DFT results

Task: estimate the PBE result for defect chalcopyrite zinc gallium selenide.
Answer: atomic volume 25.1 Å3/atom

Q: What does PET-OMat (a learned potential that was trained on PBE), at its own relaxed structure and not DFT's give for cubic Laves phase HfV2 (remark: in space group I4_1/amd)?
A: The atomic volume is 16.3 Å3/atom.
In experiments on it, the volume is 16.87 Å³/atom (diffraction).

Task: estimate the r2SCAN0 result for Re2O7 (space group P212121).
Answer: atomic volume 14.6 Å3/atom
Experiment gives it a volume of 14.38 Å³/atom (diffraction).

Q: What does HSEsol give for BrFeO5Te2 (space group P21/c, #14)?
A: The spin contribution to the Fe magnetic moment is 3.94 μB.
When BrFeO5Te2 (P21/c) is measured, the ordered moment is 4.02 μB (single crystal, for Fe, amplitude of incommensurate modulated moment, combined 1.8 K and 5 K data, neutron diffraction).

Q: What does r2SCAN+rVV10 give for CuF (space group F-43m)?
A: The total magnetic moment per atom is 0.03 μB per atom.

Task: estimate the HSE06 result for gamma-CsPbI3 (space group Pnma).
Answer: atomic volume 49.4 Å3/atom
When it is measured, the volume is 44.39 Å³/atom (293 K, diffraction).

Q: What does r2SCAN+rVV10 give for AgGdGe (space group P-62m, #189)?
A: The atomic volume is 20.8 Å3/atom.
In the lab, it shows a volume of 20.92 Å³/atom (diffraction).

Q: What does rVV10 give for spinel ZnGa2O4 (space group Fd-3m)?
A: The C33 is 230 GPa, the C44 is 105 GPa and the C66 is 105 GPa.